First-principles data

Co2ZrSi2 in I4/mmm was studied in GGA-PBEsol, where its lattice parameter a equals 3.709 Å, its lattice constant c equals 9.604 Å, its ρ equals 6.666 g/cm^3, its average nearest-neighbour interatomic distance equals 2.355 Å and its shortest interatomic distance equals 2.226 Å.
Within HSEsol, the (100) surface of TiO2-II in Pbcn (9.1 Å film) is found to have a computed smallest valence-to-conduction band gap at the same k-point of 3.913 eV. In experiments on bulk TiO2 (anatase, I41/amd), the smallest direct gap is 3.98 eV (experiment quoted from earlier work).
The V_Sn× defect in PbSnO3 in Cmcm, no. 63 (supercell size: 30 atoms) was studied in r2SCAN+rVV10, where its computed largest spacing between adjacent energy levels near the Fermi level equals 1.769 eV and its computed energy separation between the highest filled and lowest empty states equals 0.912 eV. As measured, undoped PbSnO3 (Fd-3m) has a band gap of 2.8 eV (powder, UV-vis diffuse reflectance).
The Sn_As defect in modderite (CoAs) (1 out of 16) was studied in GGA-PBE, where its lattice parameter a equals 5.284 Å, its b-axis length equals 3.514 Å, its lattice constant c equals 5.885 Å, its mean dopant-site bond length (CN = 6) equals 2.547 Å and its relative change in volume per atom equals 1.408 %.
The (110) facet of zincblende Si0.5Sn0.5 (12.7 Å film with H-terminated surfaces) was studied in HSE06@PBE, where its computed smallest valence-to-conduction band gap at the same k-point equals 1.519 eV.
Within HSE06, the (010) facet of LuTaO4 in Pc, no. 7 (10.1 Å slab) is found to have a computed smallest valence-to-conduction band gap at the same k-point of 5.450 eV.
Within GGA-PBE, ZrNb3C4 in R-3m is found to have a lattice parameter a of 3.202 Å and a lattice constant c of 31.40 Å.
Within PBE+U, the V_O× defect (site 2 of 3) in TiSi3O8 in Cmmm, no. 65 (supercell size: 24 atoms) (remark: doubtful) is found to have a computed largest spacing between adjacent energy levels near the Fermi level of 1.420 eV.
Within r²SCAN, the (100) facet of umangite (Cu3Se2) (6.4 Å slab) is found to have a DOS within ~0.2 eV of EF of 0.766 states/eV per atom.
The (10-10) facet of 1T-NiTe2 in P-3m1, no. 164 (10.0 Å slab) was studied in GGA-PBEsol, where its DOS within ~0.2 eV of EF equals 0.545 states/eV per atom.
Within GGA-PBEsol, the Al_Mg defect (site 3 of 3) in ordered Mg0.75Zn0.25F2 in Pmmm, no. 47 (1 out of 9) (remark: doubtful) is found to have a net spin magnetization integrated over the cell of 0.163 Bohr magnetons and a highest spin magnetic moment among all atomic sites of 0.019 Bohr magnetons.
Within GGA-PBEsol, CdMgSSe in R3m is found to have a volume per atom of 25.3 Å³/atom.